Calculated properties

Q: What does r²SCAN give for PbTl3Li4 (I4/mmm)?
A: The ΔHf is -0.3 eV/atom.

Task: estimate the r²SCAN result for InTi3O (Pm-3m).
Answer: ΔHf -1.2 eV/atom

Task: estimate the AMSET without the carriers' screening of phonons (r2SCAN's bands fitted to HSE06's, with spin-orbit coupling) result for Mg3BN3 (P4/mmm).
Answer: n-type carrier mobility at 900 K computed with AMSET 14 cm²/Vs, AMSET power factor at 900 K and optimal electron doping 2.5 μW/(cm K²), thermoelectric power from AMSET for 10¹⁹ electrons/cm³ at 900 K -285 μV/K, peak n-type ZT at 900 K with an assumed lattice thermal conductivity 0.19, electron mobility μe at 900 K along the second-highest-mobility axis (AMSET) 17 cm²/Vs and 1/τ_POP (electrons, pure crystal, 900 K) 327.4 per ps

Task: estimate the r²SCAN result for Zn3SiO5 (P21).
Answer: ρ 4.58 g/cm^3, decomposition energy ΔEd (compound minus competing phases) 25 meV atom⁻¹ and E_coh per atom 4.69 eV/atom

Task: estimate the r2SCAN+rVV10 result for TlSbSe2 (P21/m).
Answer: total magnetic moment per atom 0.0 μB/atom

Task: estimate the Boltzmann equation in r2SCAN result for ZnGa2GeN4 (I-42m) (temperature: 300).
Answer: average lattice thermal conductivity at 300 K (r2SCAN) 88.6 W/m-K, lattice contribution to the thermal conductivity along the least conducting axis at 300 K, calculated by solving the BTE with the r²SCAN functional 86.96 W/m-K, κph anisotropy ratio (max/min, 300 K, r2SCAN-BTE) 1.06, mean relative phonon linewidth at 300 K (BTE, r2SCAN) 0.39 % and r2SCAN BTE coherent share of κ_lat at 300 K 0.20 %

Q: What does r²SCAN give for the (001) surface of InGa3Al3 (I4mm)?
A: The surface formation energy is 0.3 J/m².

Q: What does HSE06 give for SiC (Pbam)?
A: The V/N is 10 A^3/atom.
Experimentally, SiC (27-layer polytype, R3m) has a volume of 10.34 Å³/atom (diffraction).

Task: estimate the HSE06+D3 result for SnBeCuAgTe4 (I-4).
Answer: total magnetic moment per atom 0.0 μB/atom

Task: estimate the r²SCAN result for NiHf4Si (P4/mcc).
Answer: V/N 18 A^3/atom

Task: estimate the r²SCAN result for pyrite-type tin dioxide.
Answer: aa component of the lattice thermal conductivity tensor at 300 K (BTE with r2SCAN force constants) 19.92 W/m-K, κph(300 K) parallel to b from the Peierls–Boltzmann equation at the r²SCAN level 19.92 W/m-K, phonon thermal conductivity along the c axis at 300 K from r2SCAN Boltzmann transport calculations 19.92 W/m-K, phonon mean free path at 50% cumulative lattice thermal conductivity at 300 K (BTE, r2SCAN) 47.2 nm, isotropic average of the lattice thermal conductivity tensor at 300 K without isotopic disorder (phonon Boltzmann equation, r2SCAN meta-GGA) 20.60 W/m-K and r2SCAN BTE 4ph share of heat-carrying phonon scattering at T = 300 K 2.3 %
As measured, SnO2 (rutile, P42/mnm) has a thermal conductivity of 55 W/(m K) (in the basal plane). As measured, SnO2 (tetragonal, P42/mnm) has a thermal conductivity of 51.4 W/(m K) (single crystal, along c, 298 K, laser flash).

Q: What does r²SCAN give for VTiC2 (Pmmn)?
A: The phonon-limited resistivity at 300 K along the most conductive direction (r2SCAN) is 29.74 micro-ohm cm, the maximum-to-minimum directional resistivity ratio from the r²SCAN functional is 1.72, the Ziman resistivity ρe-ph at T = 77 K (r²SCAN) is 3.79 micro-ohm cm, the temperature coefficient of the phonon-limited resistivity at 300 K in r2SCAN is 0.430 % per K, the r2SCAN Drude scattering time τ at 300 K is 5.4 fs and the r2SCAN plasma frequency is 4.93 eV.

Task: estimate the Boltzmann equation in PET-MAD, on a structure that the potential relaxed and DFT didn't result for AuAsTe (C2/c) (temperature: 300).
Answer: relative coherence contribution to the lattice thermal conductivity at 300 K (BTE, machine-learned potential) 2.06 %, proportion of heat-carrying phonon scattering due to 4-phonon interactions at 300 K (Peierls-Boltzmann equation, machine-learning force field) 11.1 %, MFP below which phonons contribute 50% of κ_lat at 300 K (ML potential, BTE) 38.6 nm, κL along a at 300 K (MLIP, BTE) 3.45 W/m-K, lattice thermal conductivity κb at 300 K from BTE calculations with an ML potential 1.28 W/m-K and phonon thermal conductivity along the c axis at 300 K from the BTE with an ML potential 3.56 W/m-K

Q: What does r²SCAN give for Ni3PmGe2 (P6/mmm) (remark: 4f moments left out)?
A: The maximum on-site magnetic moment is 0.34 μB, the volume magnetization μ0M is 0.14 T, the modulus of the electron spin polarization P(EF) is 7 % and the ferromagnetic stabilization energy relative to the lowest competing magnetic order is 8 meV per magnetic atom.

Q: What does G0W0@r2SCAN give for layered perovskite strontium orthotitanate (remark: or more)?
A: The me* (G0W0, heaviest direction) is 50 m0.

Task: estimate the r²SCAN result for ZnSrOTe (P3m1).
Answer: ρ 5.26 g/cm^3, decomposition energy ΔEd (compound minus competing phases) 31 meV atom⁻¹ and E_coh per atom 3.89 eV/atom